Simulation summary

Sm5CuBi3 (No. 193) by r2SCAN+U => valence energy difference E(3+) − E(2+) -0.04 eV per ion, divalent-to-trivalent volume collapse 14.5 %
NbP2 (No. 36), non-spin-polarized by r²SCAN => enthalpy of formation -0.7 eV/atom
Ni2MnTeO6 (No. 146) by r²SCAN => mass density 6.10 g/cm^3, atomisation energy per atom 4.54 eV/atom
Ti6Ni7Al16 (Fm-3m) by r²SCAN => mean atomic volume 14 Å³ per atom
Ag3LuTe3 (No. 167) by r2SCAN+rVV10 => enthalpy of formation -0.5 eV/atom
CaCo3O4 (No. 31) by r2SCAN+U => mass density 4.45 g/cm^3, energy relative to competing phases 50 meV per atom
Ti5RhSb3 (P63/mcm) by r²SCAN => mean atomic volume 18 Å³ per atom
Na2Zn6O7 (No. 12) by HSE06 => calculated band gap Eg 2.4 eV
Li2SiAs2 (No. 33) by r²SCAN => calculated band gap Eg 1.5 eV
Cs3TlBr4 (No. 141) by r2SCAN+rVV10 => mean atomic volume 37 Å³ per atom
Mn2CuBe6 (No. 164), non-spin-polarized by r²SCAN => incompressibility 171 GPa
CrO (No. 131) by r2SCAN+U => mass density 4.80 g/cm^3, energy relative to competing phases 79 meV per atom
Cr2TaNbO8 (No. 44) by GGA-PBEsol => calculated minimum vertical gap between the valence and conduction bands 0.96 eV
NaNi2TeO6 (No. 5) by r2SCAN+rVV10 => calculated minimum vertical gap between the valence and conduction bands 0.69 eV
SeOF2 (No. 29) by r2SCAN+D4 => net magnetization 0.0 μB/atom
Ag(BF4)F (No. 85) by GGA-PBE => mass density 3.66 g/cm^3, energy relative to competing phases -22 meV per atom, atomisation energy per atom 4.20 eV/atom
LiY2C (No. 164) by r²SCAN => net magnetization 0.1 μB/atom
LiPO2F2 (No. 113) by r²SCAN => mean atomic volume 13 Å³ per atom
Li3Co2RuO6 (No. 12) by r2SCAN+U => mass density 5.03 g/cm^3, energy relative to competing phases 4 meV per atom
LiRhH8 (No. 82) by r2SCAN+D4 => net magnetization 0.0 μB/atom
Li2MgC (No. 194) by r²SCAN => mean atomic volume 11 Å³ per atom
Rb2ThO2Cl2 (No. 139) by HSE06 => calculated band gap Eg 5.0 eV
KVBr3 (No. 194) by r2SCAN+rVV10 => mass density 3.85 g/cm^3, atomisation energy per atom 3.62 eV/atom
Ag2WO4 (Pbam) by HSE06 => calculated minimum vertical gap between the valence and conduction bands 1.85 eV [expt.: Ag2WO4 (Fd-3m): band gap 3.21 eV (powder, diffuse reflectance)]